DFT results

1. Nb3W5 (space group Im-3m): optB86b-vdW calculated energy gap 0.00 eV
2. CSi5 (space group P-6m2), -3% uniaxial strain along [1-100]: MVS D(E) averaged from about 0.4 eV below to about 0.4 eV above EF 0.095 states/eV per atom
3. MoNi2 (space group Fd-3m): EAM (force field) longitudinal sound speed in the polycrystalline material 5.189 km s⁻¹, speed of sound (shear waves, polycrystal) 2.728 km s⁻¹, ΘD (elastic) 388.4 K
4. ZnCdHgSe2Te (space group Cm): PBEsol mean atomic volume 28.1 Å³/atom
5. CaAu3SnGe (space group P-6m2): rev-vdW-DF2 (remark: without LO-TO splitting) highest phonon wavenumber at q = 0 (without LO–TO splitting) 160 1/cm
6. AgLuS2 (space group C2): HSE06+BSE refractive index n at 589 nm with electron-hole interaction 2.933
7. ordered AgAl0.5Ga0.5S2 (space group I-4): WC direction-averaged hole mass mh (harmonic mean) 0.534 m_e
8. Fe2MnZn4 (space group R-3m): LDA net spin moment 0.85 μ_B/atom
9. Al3Mo2 (space group Fdd2): PBEsol (remark: without LO-TO splitting) highest phonon wavenumber at q = 0 (without LO–TO splitting) 457 1/cm
10. AgCuTiZr (space group P4mm): PBEsol D(E) averaged from about 0.4 eV below to about 0.4 eV above EF 0.610 states/eV per atom, highest Γ-point phonon frequency of the simulation cell 271.5 1/cm, formation energy referenced to the P4mm phases of Ti2AgCu and Zr2AgCu 14.81 meV per atom
11. AcAs3NPZn2 (space group Cm): PET-OMat-S (machine-learned potential) (remark: doubtful: the cell and its end members may not have kept one structure) formation energy referenced to the I-42m phases of AcZn2PN4 and AcZn2PAs4 45.97 meV per atom
12. TiSiC2 (space group R3m), at 3 GPa: r²SCAN-L mean atomic volume 11.5 Å³/atom
13. scandium monotelluride (space group P6_3/mmc), +0.8% biaxial strain in the (0001) plane: HSE06 mean atomic volume 25.1 Å³/atom; vs experiment: unstrained ScTe (P63/mmc): volume 24.71 Å³/atom (293 K, diffraction)
14. Cd5In2S8 (space group I-4m2): PET-OMAD-S (machine-learned potential) bulk modulus B0 44 GPa
15. Co2Ge2La (space group I4/mmm), on the lattice of LaAu2Ge2: PBEsol avg. NN distance rNN 2.627 Å, avg. NN distance at the Co site (4 neighbors) 2.428 Å
16. FeNi2MgN (space group P4/mmm): SevenNet-l3i5 (machine-learned potential) bulk modulus B0 145 GPa
17. Rh7V (space group Fm-3m): PET-MAD-S 1.6 (machine-learned potential) bulk modulus B0 259 GPa
18. Ir2ZnZr (space group P4/mmm): PET-OMat-S (machine-learned potential) formation energy from the elements -0.68 eV/atom
19. ordered In0.5Al0.5Sn (space group P4/mmm): PBEsol basal-plane resistivity scaling figure of merit (ρ0λ) 6.482 10⁻¹⁶ Ω m², c-axis resistivity–mean free path product 9.452 10⁻¹⁶ Ω m²
20. ordered Sn0.5Ge0.5S (space group Pm): optB88-vdW (remark: doubtful: it includes the strain energy of another functional's geometry) formation energy from the elements -0.50 eV/atom
21. AgBiOSe (space group P4/nmm), -1.5% biaxial strain in the (110) plane: PBEsol (remark: without LO-TO splitting) highest phonon wavenumber at q = 0 (without LO–TO splitting) 416 1/cm
22. O6ScSr2Ta (space group P4/mmm), on the lattice of Ba2ScTaO6: MACE-MPA-0 (machine-learned potential) lowest zone-center optical phonon frequency (negative if imaginary) -111.9 1/cm
23. In2MgS4Sn (space group I-42m): r²SCAN+rVV10 (remark: doubtful: the gap is so narrow that the bands may be inverted) direction-averaged hole mass mh (harmonic mean) 0.478 m_e
24. Ag2Cl2CsI (space group P2_1/m): r2SCAN mean atomic volume 33.3 Å³/atom